Computed values

(0 1 0) YScInN3 surface (space group Imm2), 9.5 Å film / HSE06 hybrid DFT / EA 1.98 eV
(1 0 0) HfO2 surface (space group Pca2_1), 7.8 Å film / DFT (PBEsol) / EA 3.16 eV; vs experimental value: HfO2 (phase not stated): electron affinity 2.5 eV
β-InSe, ultrathin sheet, 2 layers / r2SCAN+rVV10 / EA 4.52 eV; vs experimental value: InSe (layered, R3m): electron affinity 4.45 eV (few layers)
(0 1 0) fergusonite YNbO4 surface (space group C2/c), 16.4 Å film / DFT (PBEsol) / EA 3.84 eV
GeSSe (space group P2_1/m), ultrathin sheet, 3 layers / r2SCAN+D3(BJ) / EA 5.75 eV
(11-20) Ga2Al3As4Sb surface (space group R3m), 6.1 Å film / PBE+D4 / EA 4.95 eV
Ga2TeSe (space group P6_3mc), ultrathin sheet, 1 layer / PBE+D3(BJ) (remark: doubtful) / EA 4.17 eV
(11-20) ZnSiN2 surface (space group R3m), 6.1 Å film / optB88-vdW / EA 4.36 eV
ZnCl2 (space group R-3m), ultrathin sheet, 4 layers / RPBE+D3+U / EA 2.95 eV
(1 0 0) HfZrO4 surface (space group Pmmn), 7.2 Å film / DFT (PBE) / EA 2.36 eV
(0 1 0) Ge3SSeTe surface (space group Cm), 6.0 Å film / LAK / EA 4.14 eV
(11-20) AlGaMgO4 surface (space group R3m), 7.9 Å film / DFT (PBE) / EA 3.43 eV